DFT (PBEsol) predicts that a neutral Si interstitial in diamond cubic Si [Fd-3m] (54-atom cell) (remark: doubtful) has a net μ$_{spin}$ per cell of 0.284 μB and a maximum site-projected spin moment of 0.044 μB.
DFT (PBE) gives a (001) slab of rocksalt yttrium monoarsenide (8.7 Å thick film) a work function φ of 3.74 eV.
SCAN gives ordered Hf$_{0.25}$Zr$_{0.25}$Ti$_{0.5}$O$_{2}$ [Pm, monoclinic] a calculated largest gap near E$_{F}$ of 3.824 eV and a calculated ε(lowest unoccupied) − ε(highest occupied) of 3.824 eV.
DFT (PBE) gives ZrO2 [Pca21] a cell volume per atom of 11.6 A^3/atom. When it is measured, the volume is 11.28 Å³/atom (diffraction).
HSE06@PBE predicts that a two-dimensional (2D) nanosheet of Hf$_{2}$PS$_{2}$Cl [Pm, monoclinic] (2-layer) (remark: doubtful) has an E$_{vac}$ − E$_{VBM}$ of 5.79 eV.
DFT (PBE) predicts that a neutral S vacancy defect (Vac$_{\mathrm{S}}$) (site 4 of 4) in Cd$_{3}$S$_{2}$Se [P3m1, trigonal] (36 atoms per supercell, pure elements as reference) has a formation energy of 2.75 eV.
DFT (PBEsol) gives a slab cut parallel to the (100) plane of hafnium dioxide (HfO$_{2}$) (roughly 10 Å in thickness, outermost O sites occupied by S) an E$_{vac}$ − E$_{VBM}$ of 6.56 eV.
DFT (PBEsol) gives GeSi$_{5}$ [P2/m, monoclinic] an E$_{form}$ of 0.01 eV atom⁻¹.
r2SCAN meta-GGA predicts that Y2Lu2SO5 [C2] has a ρ$_{calc}$ of 6.725 g/cc, an average distance from each atom to its closest neighbor of 2.230 Å, a unit cell dimension a of 10.08 Å, a unit-cell parameter b of 5.983 Å, a unit cell dimension c of 6.583 Å and an angle between the a and c axes of the conventional cell of 127.2 °.
r2SCAN meta-GGA predicts that a neutral Te vacancy defect (Vac$_{\mathrm{Te}}$) in Ga$_{2}$S$_{2}$Te [I4$_{1}$md, tetragonal] (simulation box of 40 atoms) has a mean outward NN displacement Δr around the defect of -0.351 Å and a largest host-atom relaxation distance of 0.412 Å.
DFT-LDA predicts that Cl substituting for S (site 1 of 3) in Zn4S3Se [P3m1] (1 in 12) has a unit cell dimension a of 3.826 Å, a unit cell dimension c of 12.47 Å, a mean distance between the dopant and its 4 nearest neighbours of 2.517 Å and a ΔV/V (per-atom volumes) of 1.738 %.
DFT (PBEsol) predicts that a (11-20) slab of ordered Cd$_{0.5}$Zn$_{0.5}$S [R3m, rhombohedral] (3.9 Å thick film) has an electron affinity of 3.66 eV.
PET-OMAD-S (machine-learned potential) predicts that chalcopyrite CuInSe2 [I-42d] has a cell volume per atom of 24.1 A^3/atom. In the lab, CuInSe2 (I-42d) shows a volume of 24.24 Å³/atom (diffraction).
DFT (PBE) predicts that a slab cut parallel to the (001) plane of metallic rhodium (Rh) (around 12 Å in thickness) has a unit cell dimension a of 2.708 Å, an average distance from each atom to its closest neighbor of 2.671 Å and a thickness t measured between outermost atomic centres of 9.433 Å.
GLLB-SC predicts that a neutral S vacancy defect (Vac$_{\mathrm{S}}$) in Zn$_{3}$CS [R32, rhombohedral] (simulation box of 30 atoms) has a calculated largest gap near E$_{F}$ of 1.887 eV and a calculated ε(lowest unoccupied) − ε(highest occupied) of 1.887 eV.
DFT (PBE) predicts that a (001) slab of rocksalt nickel monoxide (4.2 Å thick film) (remark: not the ground state; doubtful) has a density of states N(E) averaged over approximately E$_{F}$ ± 0.2 eV of 0.392 states/eV per atom.